1. ZrSnTe in P4/nmm, neutral point defect Va_Sn, 24-atom supercell, referenced to the pure elements: DFT-LDA defect formation enthalpy ΔH_f 1.2 eV
2. MgZnO2 in P-4m2, point defect Ag_Mg, substitution level 1/8: optB88-vdW (remark: doubtful: it includes the strain energy of another functional's geometry) substitution energy E_sub 6.6 eV
3. Be3Y2As4 in P-6m2: MACE-MPA-0 (machine-learned potential) G_VRH 32.96 GPa, aggregate Young's modulus Y (VRH) 83.77 GPa, elastic stiffness c11 117.8 GPa, elastic stiffness c12 43.96 GPa, elastic stiffness c13 29.06 GPa, elastic stiffness c33 110.1 GPa
4. Ag2CuSn (010) in Pm, 16.0-Å-thick slab: r2SCAN meta-GGA electronic density of states near the Fermi level (within about 0.2 eV) 0.287 states/eV per atom
5. Mg2CdZn3O6 in P3m1: DFT (PBE) (remark: doubtful: it includes the strain energy of another functional's geometry) enthalpy of formation -1.8 eV atom⁻¹
6. TaReSi4 (100) in C2/m, 7.9-Å-thick slab: DFT (PBE) electronic density of states near the Fermi level (within about 0.2 eV) 0.573 states/eV per atom
7. wurtzite cadmium sulfide in P6_3mc: DFT (PBE) calculated energy gap 1.2 eV; vs experimental value: band gap = 2.42 eV
8. CoNi3 in P63/mmc, (0001) surface, 6.0 Å film: DFT (PBEsol) magnetic moment per atom 1.0 μB/atom
9. Na6PBi in P-6m2, neutral point defect Va_Na (11-fold site), supercell of 24 atoms: PBE+D3(BJ) calculated E_gap (HOMO-LUMO) 0.000 eV
10. TiGeSi in F222: DFT (PBEsol) V/N 15 Å^3/atom
11. NiRuCuAl in F-43m, point defect Fe_Ni, substitution level 1/8: DFT (PBE) electronic density of states near the Fermi level (within about 0.4 eV) 0.949 states/eV per atom, spin polarisation near the Fermi level -29.57 %, total magnetic moment per cell 8.98 μ_B, largest on-site spin moment 2.772 μ_B
12. GeSc2Te4 in I-4m2: DFT (PBEsol) (remark: doubtful: it includes the strain energy of another functional's geometry) enthalpy of formation -0.8 eV atom⁻¹
13. LaYGeI2 in P2/m: r2SCAN+rVV10 compression modulus 26 GPa
14. Mn3Ir, (0001) slab, ≈8 Å thick, Mn → Al substitution at the outermost Mn sites: DFT (PBEsol) ⟨d_NN⟩ 2.462 Å, vertical distance between the top and bottom atoms 6.455 Å, distance from a substituted site to the nearest host atom in the film 2.564 Å
15. Tl2ClBr (11-20) in R-3m, 9.1-Å-thick slab: DFT (PBE) ionization potential 5.5 eV
16. HgZnTe2 in R3m, Al substituting for Zn, 1 in 7: r2SCAN meta-GGA unit cell dimension a 4.498 Å, lattice constant c 22.20 Å, ⟨d_NN⟩ (dopant site, 4-fold coordination) 2.687 Å, volume change per atom 1.636 %
17. Bi2Sb2SeSTe4 in Cm, ultrathin sheet, 1L nanosheet: PBE+D3(BJ) (remark: doubtful) electron affinity χ 4.8 eV
18. In2Ga2AlAs2P3 in Cm: PBEsol+D3(BJ) m_h* (harmonic average over directions) 0.157 m_0
19. SrCa3Pb12 in Im-3m: PBE+D3(BJ) (remark: doubtful) electronic density of states near the Fermi level (within about 0.4 eV) 0.484 states/eV per atom
20. SnPtSe4 in P-3m1, neutral point defect Sn_Se (next to 3 Sn), supercell of 24 atoms: PBE+D3(BJ) (remark: doubtful: it relaxed to a cell whose proportions differ from the given one's by over 8%) electronic density of states near the Fermi level (within about 0.4 eV) 0.295 states/eV per atom
21. Sc3B5P8 in Pm: PET-OMat-S (machine-learned potential) V/N 15 Å^3/atom
22. tetragonal BaNi2As2 in I4/mmm, (100) surface, 4.2 Å film: DFT (PBE) ⟨d_NN⟩ 2.466 Å, film thickness measured between the outermost atomic centers 3.065 Å, minimum interatomic distance 2.295 Å
23. cadmium gallate spinel, point defect Pb_Ga, substitution level 1/8: PET-OMAD-S (machine-learned potential) substitution energy E_sub 3.3 eV
24. Bi2Sb2Se3Te3 in Cm: PET-MAD-S 1.6+D3(BJ) (machine-learned potential) enthalpy of formation -0.3 eV atom⁻¹